Task: estimate the PBE result for HfWN2 in No. 187 (+1.2% biaxial strain parallel to (0001)).
Answer: volume per atom 11 Å³/atom

Q: What does PBE+rVV10L give for MgCd2ZnO4 in No. 156 (biaxially strained by +2.4% in the (10-10) plane, cell otherwise fixed) (remark: doubtful: the gap is so narrow that the bands may be crossed or inverted)?
A: The calculated E_gap is 0.1 eV.

Q: What does PBE give for FeSb in P63/mmc (remark: not the ground state)?
A: The volume per atom is 17 Å³/atom.

Q: What does LDA give for SiGe in No. 186 (constrained to the SiSn lattice) (remark: doubtful)?
A: The GH is 40.21 GPa, the Hill-averaged Young's modulus is 76.75 GPa, the elastic tensor component C11 is 81.58 GPa, the elastic tensor component C12 is -3.68 GPa, the elastic tensor component C13 is -8.23 GPa and the elastic tensor component C33 is 88.17 GPa.

Task: estimate the r2SCAN result for SrTiN2 in No. 129 (remark: doubtful).
Answer: directional harmonic mean hole mass ⟨1/mh*⟩⁻¹ 0.437 m_0

Task: estimate the PBE result for wurtzite ZnTe in P63mc.
Answer: volume per atom 30 Å³/atom
When it is measured, the volume is 27.59 Å³/atom (diffraction).

Q: What does LDA give for Cd3ZnS4 in Pm?
A: The calculated E_gap is 1.0 eV.

Task: estimate the LDA result for HfN in F-43m.
Answer: volume per atom 14 Å³/atom
Experiment gives HfN (Fm-3m) a volume of 11.53 Å³/atom (diffraction).

Q: What does r2SCAN give for Ba2OBr2 in No. 72 (remark: without LO-TO splitting)?
A: The top zone-centre optical mode is 406 1/cm.

Task: estimate the HSE06@PBE result for NaHgAs3O6 in No. 146.
Answer: calculated E_gap 2.8 eV

Task: estimate the PBE result for thortveitite-type magnesium pyroarsenate in No. 12 (+1.5% biaxial strain parallel to (010)).
Answer: volume per atom 12 Å³/atom
In the lab, unstrained Mg2As2O7 (C2/m) shows a volume of 11.77 Å³/atom (diffraction).

Q: What does LDA (VWN) give for AuCu6 in No. 166?
A: The calculated E_gap is 0.0 eV.

Task: estimate the HSE06 result for Na2Ge2Se5 in No. 63 (uniaxial strain ε = -2.4% along [010]).
Answer: calculated Eg (direct) 2.642 eV

Task: estimate the LDA result for Sc3GaO6 in R3 (+3.6% uniaxial strain along [1-100]).
Answer: volume per atom 11 Å³/atom

Task: estimate the LDA result for InSb3Te6 in R3m (remark: doubtful).
Answer: DOS within ~0.2 eV of EF 0.084 states/eV per atom

Q: What does PBE+U give for La2FeAlO6 in No. 123 (remark: doubtful)?
A: The largest single-site spin moment (m_max) is 4.172 μ_B.